DFT results

* orthorhombic LaInS₃ [Pnma]: r²SCAN+rVV10 bulk modulus B0 84 GPa
* tetragonal Ca₂Sc₂Sn₂O [I4/mmm]: r²SCAN+rVV10 bulk modulus B0 66 GPa
* orthorhombic SrCuScTe₃ [Cmcm]: r²SCAN+rVV10 bulk modulus B0 47 GPa
* CaNbO3 [Pnma]: DFT-PBEsol bulk modulus B0 176 GPa
* tetragonal Pd₈Te [I4/mmm]: r²SCAN+rVV10 bulk modulus B0 180 GPa
* orthorhombic Ca₃NbO₆ [Cmc2₁]: DFT (r2SCAN) bulk modulus B0 77 GPa
* hexagonal U₂Ir₃Ga [P6₃/mmc]: DFT (r2SCAN) bulk modulus B0 199 GPa
* triclinic Bi₄O₇ [P-1]: r²SCAN+rVV10 bulk modulus B0 91 GPa [experimental value: bulk modulus = 101 GPa (synchrotron powder XRD in a diamond anvil cell)]
* orthorhombic Ta₅B₆ [Cmmm]: r²SCAN+rVV10 bulk modulus B0 310 GPa
* cubic PmMg [Pm-3m]: DFT (r2SCAN) bulk modulus B0 39 GPa
* cubic Lu₃Au₃Sb₄ [I-43d]: DFT (r2SCAN) bulk modulus B0 90 GPa
* yttrium hafnate pyrochlore: DFT (r2SCAN) bulk modulus B0 182 GPa
* tetragonal Pt₇InGe₂ [I4/mmm]: DFT (r2SCAN) bulk modulus B0 208 GPa
* trigonal Hf₂C [P-3m1]: DFT (r2SCAN) bulk modulus B0 147 GPa
* orthorhombic TiNb₄Mo₃ [Pmmm]: DFT (r2SCAN) bulk modulus B0 200 GPa
* monoclinic CeVO₄F [C2/m]: r²SCAN+U bulk modulus B0 88 GPa